Computed values

DFT (LDA) run on B1-phase AlN with B occupying 12.5% of cation sites, relaxed lattice parameters and positions (zero stress), one Al₄₂B₆N₄₈ SQS, no configurational averaging (remark: not checked against measurements) finished: lattice constant a = 4.019 Å
DFT-r2SCAN run on hexagonal B₂Re finished: lattice constant a = 2.9027 Å, lattice constant c = 7.460 Å [lab value: a = 2.899 Å (hexagonal B2Re, synchrotron powder XRD)]
DFT-PBEsol run on B1-SrO/B1-BaO (001) superlattice, alternating layers 2 and 1 cation planes thick, unstressed, I4/mmm structure, pseudocubic setting with a ≤ b (remark: not checked against measurements) finished: lattice constant a = 5.268 Å, lattice constant b = 5.268 Å, lattice constant c = 5.255 Å, volume per formula unit = 36.45 Å³
HSE06 (as a correction to r2SCAN forces) run on w-InN finished: lattice constant a = 3.541 Å, lattice constant c = 5.712 Å [lab value: a = 3.533, c = 5.693 Å (hexagonal)]